Simulation summary

1. Co5Mn3Pd2 (P3m1): r2SCAN heat of formation 0.06 eV/atom
2. Au4GdIn6 (Fddd): PBE+U heat of formation -0.30 eV/atom
3. AlMg2NbO6 (Fm-3m): PBEsol heat of formation -2.52 eV/atom
4. BiSbTl2 (Ima2): r2SCAN heat of formation 0.13 eV/atom
5. CrVO4-type GaPO4 (Cmcm): LDA (remark: doubtful: it includes the strain energy of another functional's geometry) heat of formation -2.37 eV/atom; vs lab value: GaPO4 (trigonal, P3121): formation enthalpy = -1413 kJ/mol
6. Ta3Nb2WC6 (P3m1): r2SCAN heat of formation -0.55 eV/atom
7. FeMn (Pm-3m): RPA@PBEsol (remark: doubtful: it includes the strain energy of another functional's geometry) heat of formation 0.10 eV/atom
8. Rb4CuAgP2 (Cm): LDA (remark: doubtful: it includes the strain energy of another functional's geometry) heat of formation -0.33 eV/atom
9. Ta4InGa (C2/m): BLYP (remark: doubtful: it includes the strain energy of another functional's geometry) heat of formation 0.15 eV/atom
10. spinel-type Li2MoO4: RPA@r2SCAN heat of formation -2.20 eV/atom; vs lab value: Li2MoO4 (hexagonal, R-3): formation enthalpy = -1521 kJ/mol
11. Bi2O10Te3 (C2/c): HSE06 (remark: doubtful: it includes the strain energy of another functional's geometry) heat of formation -1.04 eV/atom
12. Au6In2SbSn (P-6m2): r2SCAN heat of formation 0.00 eV/atom
13. CdPtSr2 (R3m): r2SCAN+SOC (remark: doubtful: it includes the strain energy of another functional's geometry) heat of formation -0.53 eV/atom
14. CoFe5Mn2 (P3m1): r2SCAN (remark: doubtful: a missing or small moment may come from starting with too little spin, or none) heat of formation 0.57 eV/atom
15. C4FeO4 (Ibam): rev-vdW-DF2 heat of formation -0.72 eV/atom; vs lab value: Fe3(CO)12 (P21/c): formation enthalpy = -1849 kJ/mol (298 K, high-temperature microcalorimetry)
16. AlMg4Pt3 (P4/mmm): HSE06 (remark: doubtful: it includes the strain energy of another functional's geometry) heat of formation -0.77 eV/atom